crystal; symmetry; system; functional; remark; result; expt.
Ag3VSe4; P-43m, cubic; (111) facet; r²SCAN+rVV10; may be polar; surface energy per unit area 0.50 J/m2; -
Sr2Ni3O8; C2/m; -; r²SCAN+U; -; net magnetization 0.00 μ_B/atom; -
Ta13Nb2; P42/mnm; (001) surface; r2SCAN; -; surface energy per unit area 2.69 J/m2; -
CsTiO(NO3)3; P21, monoclinic; -; r2SCAN; -; "density ρ 2.61 g/cm3; energy relative to competing phases 0 meV atom⁻¹; crystal binding energy relative to isolated atoms 4.33 eV per atom"; -
AlC2N; R3m, rhombohedral; -; HSE06; -; "computed Eg (direct) 4.23 eV; density ρ 3.36 g/cm3; energy relative to competing phases 837 meV atom⁻¹"; -
W2CuGa2Al3; P-4m2, tetragonal; gap: HSE06, wavelength: 365, period: 100, width: 30, height: 150; r²SCAN, with independent particles; -; "film RI at 365 nm 4.26; film extinction coefficient at 365 nm 2.70"; -
NaAgZn4Sc2O8; R-3m; temperature: 300; r2SCAN; -; "κL along the highest-κ direction at room temperature (r2SCAN, BTE) 16.64 W m-1 K-1; r2SCAN-BTE orientationally averaged lattice thermal conductivity at room temperature in the isotopically pure limit 13.38 W m-1 K-1; four-phonon scattering fraction for heat-carrying modes at room temperature from the Boltzmann transport equation with r2SCAN 8.8 %; Λ at κ_cum/κL = 0.5 (r2SCAN phonon BTE, 300 K) 29.1 nm; κph,a (300 K, r2SCAN BTE) 16.64 W m-1 K-1; κL along b at room temperature (r2SCAN, phonon BTE) 16.64 W m-1 K-1"; -
ordered Ge0.5Si0.5; P21, monoclinic; -; r2SCAN; -; formation energy per atom 0.01 eV per atom; -
magnesium thioaluminate; R-3m, rhombohedral; -; rev-vdW-DF2; -; V/N 20.7 Å^3/atom; MgAl2S4 (Pnma): volume 19.10 Å³/atom (diffraction)
Sr2Hf7O16; R-3, rhombohedral; -; r2SCAN; -; static dielectric constant κ 17.9; -
ordered RbNaSnSbBr0.5Cl0.5; P-3m1, trigonal; (10-13) facet; r²SCAN+rVV10; may be polar; surface energy per unit area 0.41 J/m2; -
BaSn2F6·H2O; P-1, triclinic; -; r²SCAN+rVV10; -; computed Eg (direct) 4.47 eV; -
TlGaSi2O6; P1; (001) surface; r2SCAN; may be polar; surface energy per unit area 1.18 J/m2; -
VW3; Pm-3n; -; r2SCAN; -; formation energy per atom 0.06 eV per atom; -
LuCo4Sn3Sb9; R3, rhombohedral; -; r²SCAN+rVV10; -; "density ρ 8.30 g/cm3; energy relative to competing phases 62 meV atom⁻¹; crystal binding energy relative to isolated atoms 3.71 eV per atom"; -
Mg2ZrSnO6; R3; -; DD-r²SCANH with spin-orbit coupling; -; computed bandgap 6.49 eV; -
HfNb5Mo4; R-3m, rhombohedral; -; r2SCAN; -; net magnetization 0.00 μ_B/atom; -
CuTe3; Im-3m, cubic; -; r²SCAN+rVV10, from the Fermi surface; -; mean intraband plasma frequency 6.81 eV; -
CdSb2; I4122; -; r2SCAN; -; net magnetization 0.00 μ_B/atom; -
ReRuB; Cmmm, orthorhombic; -; r2SCAN; -; "density ρ 13.40 g/cm3; energy relative to competing phases 520 meV atom⁻¹; crystal binding energy relative to isolated atoms 6.43 eV per atom; density of states at the Fermi level 0.97 per eV per atom"; -
Ra4Hg2SnBi; P4/mmm, tetragonal; -; linear response in r²SCAN; -; r2SCAN electron-phonon coupling strength 0.46; -
Cu8H; P-3m1, trigonal; -; r2SCAN; -; "bandwidth of hyperbolic dispersion 0.00 eV; chroma C* 2; L* colour parameter 83; red–green coordinate a* 1; b* value 1; minimum ħω_p over polarizations 7.57 eV"; -
gamma-MoC; P-6m2; (10-11) surface; r2SCAN; -; surface energy per unit area 3.52 J/m2; -
defect chalcopyrite magnesium gallium selenide; -; -; r²SCAN+rVV10; -; formation energy per atom -0.93 eV per atom; -
osmium ditelluride; Pnnm, orthorhombic; -; r²SCAN+rVV10; -; "density ρ 10.73 g/cm3; energy relative to competing phases -153 meV atom⁻¹; crystal binding energy relative to isolated atoms 4.69 eV per atom"; -
TaNbN2; P-3m1; -; r2SCAN; -; V/N 10.7 Å^3/atom; -
FeAlN2; P-4m2, tetragonal; -; r²SCAN, at 300 K with vibrations; -; r2SCAN volume at room temperature including vibrational effects 10.88 Å^3/atom; -
MgAg3; P4/mmm, tetragonal; -; r2SCAN; -; "density ρ 8.27 g/cm3; energy relative to competing phases -6 meV atom⁻¹; crystal binding energy relative to isolated atoms 2.71 eV per atom; density of states at the Fermi level 0.28 per eV per atom"; -
CeTh4O10; I4/mmm, tetragonal; (105) facet; r2SCAN; -; surface energy per unit area 0.94 J/m2; -
ordered Hf0.75Zr0.25O2; P1, triclinic; -; r2SCAN; -; formation energy per atom -3.79 eV per atom; -
metaboric acid; Cc, monoclinic; -; r2SCAN; -; V/N 6.9 Å^3/atom; HBO2 (P21/c): volume 8.79 Å³/atom (183 K, diffraction)
Sc3Se3S; I4132; -; r²SCAN, from the Fermi surface; -; mean intraband plasma frequency 2.70 eV; -